Calculated properties

When a sheet of InGaS2 in P-3m1 (3 layers) is calculated with PBE+D3(BJ) (remark: doubtful), the IP is 5.81 eV. When a (100) film of TaWGe2Si2 (about 8 Å thick (on the ordered crystal's own axes), with Pt for the outermost Ge) is calculated with r²SCAN+SOC, the density of electronic states g(E) within roughly 0.2 eV on either side of the Fermi level is 0.612 states/eV per atom. When the point defect N_O (site 4 of 4) in Cu2InAlO4 in P-6m2, #187 (12.5% N) is calculated with HSE06, the calculated largest gap near E_F is 0.395 eV, the calculated HOMO-LUMO gap is 0.000 eV, the net μ_spin per cell is 1 μ_B and the highest spin moment of any atom is 0.422 μ_B. We ran r²SCAN+SOC on a (010)-oriented surface of TiTaAl4 in Amm2, #38 (3.9 Å film) (remark: doubtful: it includes the strain energy of another functional's geometry) and found that its surface energy σ is 1.98 J/m². We ran r²SCAN+rVV10 on Pr2TiAlO6 in R-3 (remark: doubtful: the cell isn't fully relaxed) and found that its calculated energy band gap is 0.00 eV. When the (010) surface of CsYAg8 in C2/m (9.4 Å film) is calculated with PBE, the electron work function is 3.59 eV. We ran r²SCAN+rVV10 on a 2D sheet of MgP2SnS6 in C2, #5 (2 layers) and found that its IP is 5.77 eV. We ran HSE06@PBE on a sheet of WSSe in Cm (3 layers) and found that its calculated smallest direct gap is 1.927 eV. In experiments on WSSe (alloy, P63/mmc), the optical gap is 1.77 eV (1 layer, micro-photoluminescence peak). We ran PBE on a 2D sheet of SnGeSe2 in Pmc2_1, #26 (3 layers) (remark: doubtful) and found that its IP is 4.83 eV. We ran PBE on the neutral point defect N_i in zeta-Nb4C3 (28-atom cell) and found that its density of electronic states g(E) within roughly 0.4 eV on either side of the Fermi level is 0.323 states/eV per atom. When the point defect Sb_Ti in brookite (titanium(IV) oxide) (1 in 16) is calculated with HSE06, the calculated largest gap near E_F is 3.525 eV, the calculated HOMO-LUMO gap is 0.105 eV and the highest spin moment of any atom is 0.121 μ_B. In the lab, undoped TiO2 (brookite, Pbca) shows a band gap of 3.0 eV. We ran PBEsol on Ba5Ge3 in P4/ncc, #130 and found that its a-axis length is 8.434 angstrom and its c-axis length is 16.42 angstrom. In the lab, it shows a = 8.519, c = 16.554 Å (298 K, diffraction).